{"compound": "wurtzite InAs", "space_group": "P6_3mc, hexagonal", "lab value": "InAs (F-43m): volume 27.79 Å³/atom (diffraction)", "method": "r2SCAN+rVV10", "V/N [Å3/atom]": 28}
{"compound": "S1 Se1 Te1 Zn3", "space_group": "Cm, monoclinic", "system": "[010] axis strained uniaxially by -1.6%", "method": "revPBE+D3(BJ)", "V/N [Å3/atom]": 23}
{"compound": "As2 Co1 Eu1 Mn1", "space_group": "I-4m2, tetragonal", "system": "[110] axis strained uniaxially by -1.2%", "method": "DFT (PBEsol)", "V/N [Å3/atom]": 16}
{"compound": "Hf3 O8 Sn1", "space_group": "Immm, orthorhombic", "method": "DFT (PBEsol)", "V/N [Å3/atom]": 12}
{"compound": "Ta3W2C5", "space_group": "R-3m", "system": "-1.5% biaxial strain in the (0001) plane", "method": "DFT (PBEsol)", "V/N [Å3/atom]": 10}
{"compound": "zincblende GaN", "space_group": "F-43m, cubic", "system": "[001] axis strained uniaxially by +0.75%", "lab value": "unstrained GaN (P63mc): volume 11.52 Å³/atom (diffraction)", "method": "MACE-MPA-0 (machine-learned potential)", "V/N [Å3/atom]": 12}
{"compound": "Ca1 Pb2 S6 Sr1", "space_group": "I-42m, tetragonal", "method": "DFT (PBEsol)", "V/N [Å3/atom]": 27}
{"compound": "Nb4C3Al MAX phase", "method": "DFT (PBEsol)", "V/N [Å3/atom]": 13}
{"compound": "alpha-Zr", "lab value": "volume 23.28 Å³/atom (diffraction)", "method": "DFT (PBE)", "V/N [Å3/atom]": 23}
{"compound": "scheelite-type NaTcO4", "space_group": "I4_1/a, tetragonal", "method": "SevenNet-0 (machine-learned potential)", "V/N [Å3/atom]": 15}
{"compound": "Ge1 O8 Ti3", "space_group": "Cmmm, orthorhombic", "method": "MACE-MPA-0 (machine-learned potential)", "V/N [Å3/atom]": 10}
{"compound": "P4 Si3", "space_group": "P6_3/m, hexagonal", "system": "at 1 GPa", "method": "optB88-vdW", "V/N [Å3/atom]": 22}
{"compound": "Li4 P4 Si1 Sn1", "space_group": "Amm2, orthorhombic", "method": "DFT (PBEsol)", "V/N [Å3/atom]": 18}
{"compound": "Bi1 Ca3 Co1 O6", "space_group": "R-3c, rhombohedral", "method": "PBE+U", "V/N [Å3/atom]": 13}
{"compound": "Ba1 Bi1 Na1 O6 Zr1", "space_group": "F-43m, cubic", "system": "+2.4% isotropic strain within the (001) plane", "method": "PET-MAD-S 1.6+D3(BJ) (machine-learned potential)", "V/N [Å3/atom]": 15}
{"compound": "rocksalt SnTe", "lab value": "volume 31.45 Å³/atom (diffraction)", "method": "PET-OMat-S (machine-learned potential)", "V/N [Å3/atom]": 33}